DFT (r2SCAN) run on GaAl3N2Bi2 (space group Cmm2) finished: volume = 19.9 Å³/atom
DFT (r2SCAN) run on Hf3Si2 (space group P4/mbm), -1% biaxial strain in the (110) plane finished: volume = 17.7 Å³/atom
DFT-PBEsol run on monoclinic iron chromium sulfide (space group C2/m), -2.4% (001) biaxial strain finished: volume = 12.4 Å³/atom [observed: unstrained FeCr2S4 (Fd-3m): volume 17.83 Å³/atom (diffraction)]
r2SCAN+D3(BJ) run on triclinic AsF2O2Sb (space group P1) finished: volume = 16.6 Å³/atom
PET-OMat-S+D3(BJ) (machine-learned potential) run on trigonal Mg2S2Sc2Se3 (space group P-3m1) finished: volume = 23.8 Å³/atom
hybrid DFT (HSE06) run on tetragonal CN2Nb4 (space group I-4m2) finished: volume = 11.9 Å³/atom
DFT (LDA) run on triclinic O4Pb2Sn (space group P1) finished: volume = 16.8 Å³/atom
DFT (r2SCAN) run on ZnGeN2 (space group I-42d), -1% biaxial strain in the (001) plane finished: volume = 11.3 Å³/atom [observed: unstrained ZnGeN2 (Pna21): volume 11.40 Å³/atom (diffraction)]